DFT results

| compound | space group | case | method | remark | result | experiment |
|---|---|---|---|---|---|---|
| tetragonal GeMg$_4$O$_5$ | I4/mmm | at 20 GPa | HLE17 | doubtful | refractive index at 589 nm 2.106; extinction coefficient at 589 nm 0.377 | - |
| monoclinic AsIn$_2$N$_8$PZn$_4$ | Pm | - | PBEsol | - | mean electron mass 0.19 electron masses | - |
| cubic Ba$_2$CoO$_6$U | Fm$\bar{3}$m | - | PBEsol | - | net moment 0.30 μB per atom | - |
| triclinic Al$_5$IrNi$_3$Ru | P$\bar{1}$ | P-1 order with 33% unlike pairs | PET-OMat-S (machine-learned potential) | - | volume 13.8 Å³ per atom | - |
| Ni3In2Sn3 | R-3m | - | PBEsol | - | volume 18.5 Å³ per atom | - |
| monoclinic S$_4$Se$_2$Sn$_2$Zr | C2/m | +3% biaxial strain in the (001) plane | rev-vdW-DF2 | - | volume 24.7 Å³ per atom | - |
| tetragonal Ba$_2$FeO$_6$Ta | P4/mmm | - | PET-OMat-S (machine-learned potential) | not the ground state | volume 13.9 Å³ per atom | - |
| zinc-blende GaN | F-43m | - | r²SCAN | - | volume 11.4 Å³ per atom | GaN (P63mc): volume 11.52 Å³/atom (diffraction) |
| Pb4MnSe2Te3 | I4mm | +2.4% biaxial strain in the (001) plane | r²SCAN | not the ground state | volume 32.4 Å³ per atom | - |
| tetragonal AsSc$_4$Te$_4$ | I4/m | - | rSCAN | - | calculated band gap 0.00 eV | - |
| orthorhombic Cd$_7$Cu | Fmmm | - | PBEsol | without LO-TO splitting | top optical phonon 163 cm⁻¹ | - |
| rock-salt CTa | Fm$\bar{3}$m | -0.8% biaxial strain in the (001) plane | r²SCAN | - | volume 11.0 Å³ per atom | unstrained CTa (Fm-3m): volume 11.04 Å³/atom (diffraction) |
| TaNbV2O6 | R3 | spins ferromagnetic | r²SCAN | - | volume 11.1 Å³ per atom | - |
| trigonal Cs$_2$I$_6$U | P$\bar{3}$m1 | - | PBEsol | - | volume 44.6 Å³ per atom | - |
| trigonal Ga$_4$SSe$_2$Te | P3m1 | - | r2SCAN+D3(BJ) | - | energy of formation -0.61 eV per atom | - |
| rhombohedral CTe$_2$ | R$\bar{3}$c | - | r2SCAN+D3(BJ) | - | density 4.269 g/cm³; mean distance to the nearest neighbour 1.904 Å; lattice constant a 13.09 Å; lattice constant c 16.81 Å; mean distance from the Te site to its first shell of neighbours 1.904 Å | - |